| Crystal | Symmetry | System | Functional | Result | observed |
|---|---|---|---|---|---|
| Sb2S3 | Pnma | +0.75% uniaxial strain along [010] | PBE+D3(BJ) | a-axis length 11.15 Å; unit cell dimension b 3.875 Å; lattice parameter c 10.89 Å; density 4.793 g/cm3; average nearest-neighbour interatomic distance 2.545 Å; distance from sulfur to the closest atom in its first coordination shell 2.501 Å | Sb2S3 (Pnma): a = 11.311, b = 3.836, c = 11.229 Å (diffraction, on the paper's own axes); unstrained Sb2S3 (Pnma): density = 4.64 g/cm³ (288 to 298 K) |
| Y3TlZnP4 | P-43m | - | HSE06@PBE | calculated direct gap E_g,dir 2.284 eV | - |